Simulation summary

Q: What does r2SCAN give for intermetallic Sc3Mg3Pd2 (space group P-62m)?
A: The magnetic moment is 0.00 μB per atom.

Task: estimate the r2SCAN result for the (1 7 1) surface plane of intermetallic Cu11Ga3 (space group Amm2).
Answer: E_surf 1.45 J/m²

Task: estimate the DD-r2SCANH with spin-orbit coupling result for calcium hafnium oxide (Ca2HfO4) (space group Pbam).
Answer: calculated band gap 6.69 eV

Q: What does r2SCAN give for intermetallic Rh5Ga6 (space group Immm)?
A: The B_0 is 182 GPa.

Task: estimate the a fit to the RPA's screening (on r2SCAN's bands) result for calcium titanium tin oxide (CaTi2SnO6) (space group Pmc2_1).
Answer: screening wave vector 1.40 Å⁻¹

Task: estimate the r2SCAN result for barium cobalt phosphide (BaCo2P2) (space group I4/mmm) (remark: the magnetic order is undecided).
Answer: magnetic moment 0.21 μB per atom

Q: What does r2SCAN give for copper magnesium gallium sulfide (CuMg2GaS4) (space group I-42m)?
A: The lowest antisite pair formation energy is 0.27 eV.

Task: estimate the the study of doping limits (r2SCAN+rVV10, against HSE06's band edges) result for magnesium aluminum selenide (MgAl2Se4) (space group R-3m).
Answer: n-type doping limit (E_CBM − E_F) 0.451 eV and p-type pinning energy relative to the VBM 0.62 eV

Q: What does r2SCAN+rVV10 give for MoSb2Se (space group P2_1/c)?
A: The modulus of rigidity is 32 GPa and the tensile modulus is 80 GPa.

Q: What does PBEsol give for zirconium tantalum carbide (Zr3Ta2C5) (space group R-3m)?
A: The magnetic moment is 0.00 μB per atom.

Task: estimate the HSE06 result for KLaSi(CN2)4 (space group P2_12_12).
Answer: calculated band gap 5.23 eV

Q: What does HSE06 give for pyrite-type MgSe2?
A: The calculated direct band gap is 2.92 eV, the calculated band gap including spin-orbit coupling is 2.65 eV, the crystallographic density D_x is 4.49 g/cm3 and the formation energy with respect to competing phases is -15 meV per atom.

Task: estimate the r2SCAN result for dilute-limit As incorporation in zirconium nitride (Zr7N8) (space group P-1).
Answer: solution energy of As on the N site 2.36 eV, E_sol(As_N) at the solubility limit 2.36 eV and volume change per As atom substituting for N 11.9 Å^3

Q: What does r2SCAN+rVV10, against HSE06's band edges give for H(i) in Nb3SI4Cl3 (space group P3m1)?
A: The deepest defect level measured from the nearest band edge is 0.66 eV, the donor level below the CBM is 0.97 eV, the acceptor ionization energy is 1.37 eV and the formation energy of H_i⁺ at the VBM is 0.79 eV.

Task: estimate the r2SCAN+rVV10 result for lithium indium tin oxide (LiInSnO4) (space group Imma).
Answer: B_0 108 GPa

Task: estimate the a fit to the RPA's screening (on r2SCAN's bands) result for strontium lead oxide (Sr2PbO4) (space group Pbam).
Answer: screening wave vector 1.35 Å⁻¹

Q: What does derived from HSE06, and from the study of doping limits (r2SCAN, against HSE06's band edges) give for brookite TiO2?
A: The separation of the n-type and p-type Fermi-level pinning energies is 2.74 eV.

Q: What does r2SCAN give for the (1 1 1) surface plane of thorium boride (ThB6) (space group Pm-3m)?
A: The E_surf is 1.38 J/m².

Q: What does r2SCAN give for ZnGaAsS (space group R3m)?
A: The cell volume per atom is 21.3 A^3/atom.

Task: estimate the G0W0 from r2SCAN, before the exciton result for cesium lithium gallium oxide (Cs2Li3GaO4) (space group Ibam).
Answer: calculated E_g (G0W0, no excitonic correction) 6.60 eV

Q: What does r2SCAN give for neutral V(N) in calcium gallium nitride (Ca6GaN5) (space group P6_3/mcm) (N-rich growth conditions)?
A: The energy of formation is 1.67 eV.

As measured, LiBiO2 (Ibam) has a volume of 14.51 Å³/atom (diffraction).
Task: estimate the r2SCAN+rVV10 result for lithium bismuth oxide (LiBiO2) (space group Ibam).
Answer: cell volume per atom 14.0 A^3/atom

Task: estimate the r2SCAN result for lithium barium germanide (Li3BaGe2) (space group C2/m).
Answer: cell volume per atom 21.2 A^3/atom

Task: estimate the r2SCAN+U result for strontium zinc nickel oxide (Sr23ZnNi24O72) (space group Cm) (spin-unpolarized).
Answer: crystallographic density D_x 5.34 g/cm3

Task: estimate the r2SCAN result for intermetallic Ca3Au4In7 (space group C2/m).
Answer: cell volume per atom 23.6 A^3/atom

As measured, Cu2ZnGeS4 (phase not stated) has a band gap of 1.95 eV.
Q: What does DD-r2SCANH with spin-orbit coupling give for Cu2ZnGeS4 (space group Pc)?
A: The calculated band gap is 1.99 eV.

Q: What does r2SCAN give for Th5Cu6 (space group Cmmm)?
A: The B_0 is 82 GPa.

Task: estimate the HSE06 result for Zn2GeSe4 (space group I-42m).
Answer: calculated band gap 2.52 eV

Q: What does r2SCAN give for the (10-10) surface plane of intermetallic PtCu6 (space group R-3m)?
A: The E_surf is 1.71 J/m².

Task: estimate the r2SCAN+rVV10 result for γ-Bi2MoO6.
Answer: magnetic moment 0.00 μB per atom

Task: estimate the r2SCAN result for Ba3Ga5 (space group P63/mmc).
Answer: modulus of rigidity 20 GPa and tensile modulus 50 GPa

Q: What does r2SCAN give for intermetallic Sm2Mg2Zn15 (space group R-3m) (remark: 4f moments left out)?
A: The magnetic moment is 0.00 μB per atom.